formula, space group, case, theory, remark, result, lab value
rock-salt FLi, -, -, vdW-DF2, -, volume 8.4 Å³/atom, volume = 8.17 Å³/atom (diffraction)
gamma-CuI, F-43m, -, SCAN, -, calculated band gap 1.55 eV, band gap = 2.95 eV
KBiSe2, R-3m, -, optB88-vdW, -, lattice constant a 4.295 Å; lattice constant c 22.932 Å, "a = 4.264, c = 23.029 Å (298 K, synchrotron powder diffraction)"
Ta4AlC3, P63/mmc, -, RPBE, -, lattice constant a 3.152 Å; lattice constant c 24.369 Å, "a = 3.11, c = 24.12 Å (α (413 MAX phase))"
cubic BaO3Sn, Pm-3m, -, B3LYP, -, isotropic shear modulus 95.1 GPa; isotropic Young's modulus 234 GPa; isotropic Poisson's ratio 0.232; elastic constant C11 264 GPa; elastic constant C12 86.8 GPa; elastic constant C13 86.8 GPa, "shear modulus = 99.9 GPa (cubic, ceramic), Young's modulus = 244 GPa (cubic, ceramic, 298 K, about 95% dense), Poisson's ratio = 0.221 (polycrystal, 95% dense, ultrasonic pulse-echo)"
Ba3MgNb2O9, P-3m1, -, B3LYP, -, electronic permittivity 4.21, -
CaMgO4Si olivine, -, -, optB88-vdW, -, formation energy -3.22 eV/atom, "formation enthalpy = -2251 kJ/mol (monticellite, 298 K)"
TaFe2, P63/mmc, -, vdW-DF3-opt2, -, volume 12.5 Å³/atom, -
CdCl2-type NiCl2, R-3m, -, revPBE+D3, D3 may have made this false, static dielectric constant 6.9, -
awaruite (FeNi3), -, -, optB88-vdW, -, lattice constant a 3.537 Å, "a = 3.552 Å (Cu3Au (L1_2) type, ordered state)"
ErSi, Cmcm, -, PBE+D3, -, formation energy -0.89 eV/atom, -
α-Hg3K2S8Sn2, -, r2SCAN+rVV10 optimized structure, G0W0@PBE, -, calculated band gap 2.27 eV, optical gap = 2.4 eV (at an unstated temperature)